| Formula | Symmetry | Case | Method | Remark | Result | observed |
|---|---|---|---|---|---|---|
| LiO₃Os | R3̄c, no. 167 | - | DFT-PBEsol | - | volume 9.8 Å³/atom | - |
| GeHfO₄ | P4̄2₁m, no. 113 | - | DFT-r2SCAN | doubtful: it includes the strain energy of another functional's geometry | energy of formation -2.79 eV/atom | - |
| GaAl3O6 | R3 | +2% uniaxial strain along [11-20] | optB88-vdW | - | calculated smallest direct gap 4.774 eV | GaAl3O6 (alloy, R-3c): band gap 7.88 eV (film, XPS energy-loss onset) |
| CdNa₂Se₄Sn | C2/m, no. 12 | - | DFT-HSE06 | - | calculated smallest direct gap 1.078 eV | - |